## Ir<sub>2</sub>O<sub>2</sub>F<sub>3</sub>, (001) film, about 11 Å thick, orientation given in the ordered crystal's axes, with chlorine in place of the outermost fluorine
HSE06 results
largest spin moment on one atom: 0.920 μB

## CoS<sub>2</sub>O<sub>6</sub>F<sub>2</sub> (cobalt(II) fluorosulfate) (space group P-3, No. 147), sheet, 1-layer-thick film
LDA+U results
net moment: 0.3 μB per atom

## Cd5Zn3S8 (space group P3m1), neutral Zn vacancy (site 3 of 3), 48-atom cell, from the pure elements
PET-OMAD-S (machine-learned potential) results
defect formation energy: 3.9 eV

## zirconium molybdenum oxide (ZrMoO<sub>4</sub>) (space group Cmmm, No. 65)
MACE-MPA-0 (machine-learned potential) results
remark: without LO-TO splitting
top optical phonon: 706 cm⁻¹

## palladium selenide (Pd<sub>3</sub>Se) (space group P1, No. 1), neutral V<sub>Se</sub> defect, 32-atom cell, Se-rich growth conditions
SevenNet-0 (machine-learned potential) results
defect formation energy: 0.8 eV

## Nb<sub>3</sub>Ru intermetallic (space group Fm-3m, No. 225), neutral H<sub>i</sub> defect, 32-atom host supercell, chemical potentials taken from the elemental phases
HSE06 results
remark: doubtful: it includes the strain energy of another functional's geometry
defect formation energy: -0.1 eV

## silver gold mercury sulfide (AgAu<sub>3</sub>Hg<sub>4</sub>S<sub>4</sub>) (space group P-1, No. 2)
r2SCAN results
mean distance from Ag to its 2 nearest neighbours: 2.380 Å

## NbMoSn<sub>4</sub> intermetallic (space group I4/mcm, No. 140)
PBEsol results
energy of formation: -0.1 eV per atom

## In2ZrF6 (space group C2/m), (010) surface, 11.6 Å film
PBEsol results
surface energy: 0.1 J/m²

## ordered Cd<sub>0.5</sub>Hg<sub>0.5</sub>S<sub>0.5</sub>Se<sub>0.5</sub> (space group Pmn2<sub>1</sub>, No. 31)
HSE06 results
lattice constant a: 4.269 Å
lattice constant b: 7.383 Å
lattice constant c: 6.962 Å

## LaScIn intermetallic (space group P4/nmm, No. 129), (001) facet, slab thickness = 7.8 Å
HSE06 results
calculated band gap: 0.0 eV

## Sb<sub>2</sub>Se<sub>3</sub> (antimony selenide) (space group C2/m, No. 12)
r2SCAN+D3(BJ) results
volume: 27 Å³ per atom
experiment: Sb2Se3 (Pnma): volume = 26.92 Å³/atom (diffraction)

## ordered Mg<sub>0.25</sub>Cd<sub>0.5</sub>Zn<sub>0.25</sub>O (space group C2/m, No. 12), Hg<sub>Cd</sub> defect, on 1 of 8 sublattice sites
TM results
remark: doubtful: it includes the strain energy of another functional's geometry
substitution energy: 1.8 eV

## Ba<sub>2</sub>Pd<sub>3</sub>AgIn<sub>4</sub> intermetallic (space group C222, No. 21), Pb<sub>In</sub> defect (site 2 of 3), on 1 of 12 sublattice sites
PET-OMAD-S (machine-learned potential) results
substitution energy: 0.2 eV

## lead ruthenium oxide (PbRu<sub>2</sub>O<sub>6</sub>) (space group P-31m, No. 162)
PBEsol results
remark: without LO-TO splitting
top optical phonon: 615 cm⁻¹

## BaRh3Zn2 (space group P6/mmm)
PBEsol results
bulk modulus: 125 GPa

## palladium thallium fluoride (PdTl<sub>2</sub>F<sub>5</sub>) (space group P4/mmm, No. 123)
r2SCAN results
lattice constant a: 5.980 Å
lattice constant c: 4.229 Å

## strontium gold silicide (SrAu<sub>3</sub>Si<sub>2</sub>) (space group C2/m, No. 12), (100) facet, slab thickness = 21.9 Å
r2SCAN results
surface energy: 0.9 J/m²

## NaNiO2 (space group Pmmn), (100) surface, 7.0 Å film
HSE06 results
net moment: 0.5 μB per atom

## NbO2 (space group P-1)
PBEsol+DMFT results
largest lasting moment of a d shell in the paramagnet: 0.119 μB
largest instantaneous moment of a d shell: 1.428 μB
mass enhancement of the quasiparticles: 1.144

## BaCdOS (space group P63mc)
HSE06 results
calculated smallest direct gap: 3.043 eV

## Pd<sub>2</sub>In<sub>3</sub> intermetallic (space group P-3m1, No. 164), Pt<sub>Pd</sub> defect, on 1 of 12 sublattice sites
HSE06 results
density of states within about 0.4 eV of the Fermi level: 0.232 states/eV per atom

## M-yttrium niobate, Rh<sub>Nb</sub> defect, on 1 of 4 sublattice sites
TASK results
net spin moment of the cell: 2 μB
largest spin moment on one atom: 1.083 μB

## HfZr4Ag (space group P4/mmm), neutral Zr vacancy (next to 4 Ag and 8 Zr), 24-atom cell
HSE06 results
density of states within about 0.4 eV of the Fermi level: 0.919 states/eV per atom